First-principles data

MgZn$_{3}$O$_{4}$ (P3m1, No. 156)
functional: GW (G₀W₀@PBE)
calculated energy band gap: 2.53 eV
measured: MgZn3O4 (alloy, P63mc): band gap = 3.83 eV (film, optical absorption)

HfMoCN (P3m1, No. 156)
functional: SCAN
calculated energy band gap: 0.00 eV

In$_{2}$SeS (Pmn2$_{1}$, No. 31), (001) plane strained biaxially by +1.6%
functional: HSE06@PBE
calculated energy band gap: 2.02 eV

ZrWN (P3m1, No. 156)
functional: DFT-LDA
calculated energy band gap: 0.00 eV

cadmium metatitanate (CdTiO$_{3}$) (Imma, No. 74)
functional: GW (G₀W₀@PBE)
calculated energy band gap: 3.40 eV
measured: CdTiO3 (phase not stated): band gap = 2.8 eV

CuPt-ordered Ga$_{2}$PAs (R3m, No. 160)
functional: hybrid DFT (HSE06)
calculated energy band gap: 1.88 eV
measured: Ga2PAs (alloy, F-43m): band gap = 2.0 eV (300 K)

orthorhombic iron disulphide, (001) plane strained biaxially by +2%
functional: DFT-LDA
calculated energy band gap: 0.67 eV

Ta2Nb3N5 (R-3m), at 20 GPa
functional: optB88-vdW
calculated energy band gap: 0.00 eV

In$_{5}$GaN$_{5}$Sb (P3m1, No. 156)
functional: DFT (r2SCAN)
calculated energy band gap: 0.00 eV

TiNiSi$_{4}$ (Amm2, No. 38), 5 GPa
functional: DFT (PBEsol)
calculated energy band gap: 0.00 eV

BaSr2Zr3O9 (P-3m1)
functional: hybrid DFT (HSE06)
calculated energy band gap: 4.75 eV

In$_{3}$GaSe$_{3}$S, two-dimensional (2D) nanosheet, in-plane ε$_{xx}$ = ε$_{yy}$ = +2.4%
functional: DFT (r2SCAN)
calculated energy band gap: 1.86 eV

scandium orthoaluminate (ScAlO$_{3}$) (C2/c, No. 15)
functional: HSEsol
calculated energy band gap: 5.78 eV

Ru2WNbO8 (P2/m, #10), ε_biax = +1.6% in the (100) plane
functional: DFT (PBEsol)
calculated energy band gap: 0.00 eV

GeSb2Te4 (R3m), -1.5% biaxial strain in the (0001) plane
functional: DFT-LDA
calculated energy band gap: 0.17 eV

Al$_{2}$BN$_{3}$ (P3m1, No. 156)
functional: B3LYP
calculated energy band gap: 6.35 eV

InGa$_{2}$Al$_{2}$As$_{5}$ (Cm, No. 8), (001) plane strained biaxially by -2%
functional: HSE06@PBE
calculated energy band gap: 1.60 eV

Li4Cl3Br (C2/m)
functional: DFT (PBE)
calculated energy band gap: 5.63 eV

V$_{2}$WTiO$_{8}$ (Pm, No. 6), keeping the Nb$_{2}$WTiO$_{8}$ lattice
functional: TPSS
calculated energy band gap: 0.00 eV

In3GaAl2N6 (P3m1), +1.5% uniaxial strain along [1-100]
functional: PBE0@PBE
calculated energy band gap: 2.00 eV

Li4AlGa3O8 (P1)
functional: WC
calculated energy band gap: 3.63 eV

Al$_{2}$PAs (P3m1, No. 156), -0.8% uniaxial strain parallel to [0001]
functional: GW (G₀W₀@PBE)
calculated energy band gap: 2.40 eV

Au$_{3}$Ag$_{2}$In$_{2}$Sn$_{3}$ (Pm, No. 6), 3 GPa
functional: optB88-vdW
calculated energy band gap: 0.00 eV

CdBe$_{3}$SSe$_{3}$ (R3m, No. 160)
functional: GLLB-SC
calculated energy band gap: 4.19 eV